DFT results

Crystal  Space group  Case  Method  Computed energy gap [eV]  measured
ordered HfS1.5Se0.5  P3m1, No. 156  -  GW (G₀W₀@PBE)  1.2  -
VNbMo2O10  P4mm, No. 99  -  DFT-PBE  0.0  -
ordered Hf0.25Zr0.75O2  Amm2, No. 38  -  DFT-PBEsol  4.1  -
ordered Sn0.25Ge0.25Si0.5O2  Cmm2, No. 35  ε_[100] = +2.4%, uniaxial  RPBE+D3  2.4  -
ordered CdS0.5Se0.5  P-4m2, No. 115  biaxially strained by -3.6% in the (001) plane  HSE06@PBE  1.5  -
ordered Ge0.125Si0.875  R3m, No. 160  -  DFT (r2SCAN)  0.7  -
LaNi2SnPb  I4mm, No. 107  -  DFT-PBE  0.0  -
WTiMo2S8  Pm, No. 6  -  r²SCAN+rVV10  0.0  -
ReTeMo2O12  I4mm, No. 107  -  DFT-PBE  0.0  -
PbFe2TiO6  R3, No. 146  under biaxial strain of +1% in the (0001) plane, other dimensions fixed  DFT-PBEsol  0.8  -
alpha-gallium nitride  -  -  PBE0@PBE  3.6  band gap 3.42 eV (wurtzite, 300 K)
TiZr2S6  -  sheet, +2.4% uniaxial strain in its plane, at right angles to a shortest lattice vector, other dimensions held  HSE03  1.3  -
SiGe  Ama2  -  GFN1-xTB (tight binding)  0.2  Si0.5Ge0.5 (alloy, amorphous): optical gap 1.45 eV (film, hydrogenated a-Si,Ge:H, about 50 at.% Ge, glow discharge, Tauc plot)
WVS2Se2  P-6m2  -  DFT (r2SCAN)  0.0  -
ordered Ga0.5Al0.5N  P3m1, No. 156  -  HSE06@PBE  3.8  -
LiScCoH5  P4/nmm, No. 129  under biaxial strain of +3% in the (001) plane, other dimensions fixed  DFT-PBE  0.2  -
ordered Hf0.25Zr0.5Ti0.25O2  I-4, No. 82  under biaxial strain of +1.5% in the (110) plane, other dimensions fixed  DFT-PBE  3.3  -
rutile hafnium oxide  -  biaxially strained by +3% in the (001) plane  HSE06@PBE  5.5  unstrained HfO2 (phase not stated): band gap 5.8 eV
ordered W0.25Mo0.75S0.75Te1.25  Pm, No. 6  P = 2 GPa  PBE0@PBE  1.6  -
Ag2PbSbI  P3m1, No. 156  -  DFT (LDA)  0.2  -
K3MoI6  Fm-3m  -  DFT-PBEsol  1.2  -
beta-quartz silica  -  +1.5% shear, axes [11-20] and [1-100]  r²SCAN+D4  6.1  unstrained SiO2 (phase not stated): band gap 9.0 eV (300 K)
MoTeSe  P3m1, No. 156  -  rev-vdW-DF2  0.0  -
ordered Ga1.5In0.5O3  Cm, No. 8  -  PBE+D3(BJ)  1.3  Ga1.5In0.5O3 (alloy, monoclinic beta-Ga2O3 type (dominant), C2/m): band gap 4.55 eV (film)